DFT results

DFT (PBEsol) gives the (001) surface of EuMoO4 (space group I41/a) (8.6 Å film) a maximum atom-resolved spin moment of 6.587 Bohr magnetons.

HSE12s gives Ca2 Cr1 O6 Sb1 (space group #14) a maximum atom-resolved spin moment of 2.640 Bohr magnetons. Measurements on it find an ordered moment of 2.6 μB (for Cr, low-temperature neutron powder diffraction).

optPBE-vdW gives monoclinic Gd2SiO5 a maximum atom-resolved spin moment of 6.777 Bohr magnetons.

HISS predicts that BaCaCuBiO5 (space group P4mm) has a maximum atom-resolved spin moment of 0.784 Bohr magnetons.

optB88-vdW gives a Cl6 In1 Mg1 V1(11-20) slab (space group #149) (6.3 Å film) a maximum atom-resolved spin moment of 1.946 Bohr magnetons.

r2SCAN meta-GGA gives a 2D sheet of Cl2 Co1 O8 (space group #148) (1 layer) a maximum atom-resolved spin moment of 2.710 Bohr magnetons.

DFT-LDA predicts that B8 Mo1 U2 W1 (space group #38) (remark: doubtful) has a maximum atom-resolved spin moment of 0.000 Bohr magnetons and an alloy formation enthalpy from the Cmmm parent compounds UMoB4 and UWB4 of -0.367 meV atom⁻¹.

Hartree-Fock gives VB2F8 (space group C2/m) a maximum atom-resolved spin moment of 2.553 Bohr magnetons.

DFT (PBEsol) gives wolframite-type NiMoO4 (space group #13) a maximum atom-resolved spin moment of 1.456 Bohr magnetons. Experiment gives NiMoO4 (C2/m) an ordered moment of 1.45 μB (for Ni, 1.5 K, neutron powder diffraction).

rMGGAC gives substitutional Au on the Ni site (Au_Ni) (next to 4 C) in C2 Cl1 Cs1 N2 Ni1 (space group #139) (1 in 4) a maximum atom-resolved spin moment of 1.692 Bohr magnetons.

HSE06 hybrid DFT gives Fe1 Ni5 Pt2 (space group #65) a maximum atom-resolved spin moment of 3.572 Bohr magnetons.

HISS predicts that Li3 Ni2 O6 Sb1 (space group #12) has a maximum atom-resolved spin moment of 1.754 Bohr magnetons. Experiment gives it an ordered moment of 1.62 μB (for Ni, low-temperature neutron powder diffraction).

HSE06 hybrid DFT predicts that the (100) surface of Rb2MnHgCl6 (space group Fm-3m) (14.4 Å film) (remark: not the ground state) has a maximum atom-resolved spin moment of 4.583 Bohr magnetons.

HSE06 hybrid DFT predicts that a Ca1 Mn1 O1 S1(100) slab (space group #36) (5.6 Å film) (remark: not the ground state) has a maximum atom-resolved spin moment of 4.138 Bohr magnetons.

r2SCAN+rVV10 predicts that a Br3 Fe1 Tl1(001) slab (space group #62) (22.6 Å film) has a maximum atom-resolved spin moment of 3.606 Bohr magnetons.

mBEEF predicts that Na1 O2 Pr1 (space group #141) has a maximum atom-resolved spin moment of 1.905 Bohr magnetons.

HISS predicts that a F4 Li1 Mn1(010) slab (space group #14) (11.6 Å film) has a maximum atom-resolved spin moment of 3.467 Bohr magnetons.

HSEsol gives a F2 Tl1 V1(11-20) slab (space group #166) (9.8 Å film) a maximum atom-resolved spin moment of 2.438 Bohr magnetons.

LDA+U gives the (010) surface of MnZnF4 (space group P21/c) (4.8 Å film) (remark: not the ground state) a maximum atom-resolved spin moment of 4.549 Bohr magnetons.

HSE06 hybrid DFT gives the (010) surface of Gd2OS2 (space group P21/c) (10.4 Å film) a maximum atom-resolved spin moment of 6.938 Bohr magnetons.

r2SCAN meta-GGA predicts that a double perovskite LiLa2ReO6(010) slab (5.7 Å film) (remark: doubtful) has a maximum atom-resolved spin moment of 0.000 Bohr magnetons.

HISS gives a Na2 O3 U1(010) slab (space group #12) (5.1 Å film) a maximum atom-resolved spin moment of 1.173 Bohr magnetons.

DFT-LDA predicts that substitutional Ge on the Mo site (Ge_Mo) in rhombohedral MoS2 (1 in 16) has a maximum atom-resolved spin moment of 0.000 Bohr magnetons.

r2SCAN meta-GGA gives a neutral vanadium monovacancy (v_V) in F7 Na2 Ni1 V1 (space group #74) (44-atom cell) (remark: not the ground state) a maximum atom-resolved spin moment of 1.679 Bohr magnetons.